First-principles data

Within DFT-r2SCAN, Al2H2Sr (#164) (constrained to the SrGa2H2 lattice) (remark: doubtful) is found to have an electron-phonon resistivity at 300 K of 25.5 uOhm cm.
IrV5 (#65) was studied in vdW-DF2, where its DOS within ~0.2 eV of EF equals 0.809 states/eV per atom.
Within SCAN+rVV10, AuSb (#225) is found to have a volume of 22.3 A^3/atom.
Within DFT-PBEsol, Ag3Sn (I4/mmm) is found to have a basal-plane ρe-ph at 300 K of 8.317 uOhm cm, a c-axis electron-phonon resistivity at 300 K of 11.53 uOhm cm, a λ of 0.360 and an electron mean free path λ (300 K) of 12.62 nm. Experiment gives Ag3Sn (Cu3Ti type (oP8), Pmmn) a resistivity of 12.5 μΩ cm.
Within PET-OMAD-S (machine-learned potential), Ge6PbSi (#82) ((001) in-plane biaxial strain of +3%) is found to have an elastic strain energy of 11.19 meV/atom and an average in-plane stress (σxx + σyy)/2 (tensile > 0) of 2.374 GPa.
Within DFT-r2SCAN, BaGe3Pd (#107) (external pressure of 0.5 GPa) is found to have a change in cell volume of -0.661 %.
Within DFT-r2SCAN, CZTS (Cu2ZnSnS4) (#82) (+3% [001] uniaxial strain) is found to have a volume of 20.0 A^3/atom. As measured, unstrained Cu2ZnSnS4 (I-4) has a volume of 20.02 Å³/atom (293 K, diffraction).
Within rev-vdW-DF2, GaY3Zn2 (#123) (remark: doubtful: it includes the strain energy of another functional's geometry) is found to have an enthalpy of formation of -0.48 eV/atom.
Within GAM, AlB2-type ZrB2 (P6/mmm) is found to have a volume of 9.7 A^3/atom. In experiments on it, the volume is 10.18 Å³/atom (diffraction).
Within DFT-HSE06, Gd2Co5IrPt4 (Immm) (remark: doubtful: the cell isn't fully relaxed) is found to have a DOS within ~0.4 eV of EF of 0.369 states/eV per atom, a degree of spin polarisation around EF of -19.97 %, a highest spin magnetic moment among all atomic sites of 6.963 μB and a mixing enthalpy with respect to P6/mmm GdIr3Pt2 and P6/mmm GdCo3Pt2 of -21.74 meV/atom.
AtBiS (#11) was studied in PET-MAD-S 1.6+D3(BJ) (machine-learned potential) (remark: doubtful: it relaxed to a cell whose proportions differ from the given one's by over 8%), where its enthalpy of formation equals -0.52 eV/atom.
V2Ru2Co3Pt (Fmmm) was studied in SevenNet-l3i5 (machine-learned potential), where its enthalpy of formation equals -0.17 eV/atom.
Within LAK, Pt2Si (Fm-3m) is found to have a DOS within ~0.2 eV of EF of 0.553 states/eV per atom and a mean Fermi speed of 5.370 10⁵ m/s.
AlPOTe3 (P1) was studied in DFT-r2SCAN, where its volume equals 30.2 A^3/atom.
ZnPt2Si2 (C2/m) was studied in DFT-PBEsol, where its lowest optical-branch frequency at the BZ center (negative for an imaginary mode) equals 60.51 1/cm, its λ equals 0.406 and its electron mean free path λ (300 K) equals 8.380 nm.
Within DFT (LDA), NaCl-type strontium oxide ((001) in-plane biaxial strain of -1.6%) is found to have an elastic strain energy of 6.935 meV/atom and an average in-plane stress (σxx + σyy)/2 (tensile > 0) of -4.224 GPa.